DFT results

Ni7Fe3 (C2/m); HSE03; magnetic moment: 1.54 μB per atom; vs lab value: Fe0.3Ni0.7 (alloy, Fm-3m): saturation moment per atom 1.26 μB (magnetisation)
Sc3RhCo2 (I4/mmm), I4/mmm order with 56% unlike pairs; rMS-RPBEl; magnetic moment: 0.12 μB per atom
V3TiTe8 (R-3m), 120° spin structure; rVV10; magnetic moment: 0.00 μB per atom
TaFeLaBaO6 (I-4); r²SCAN-L; magnetic moment: 0.40 μB per atom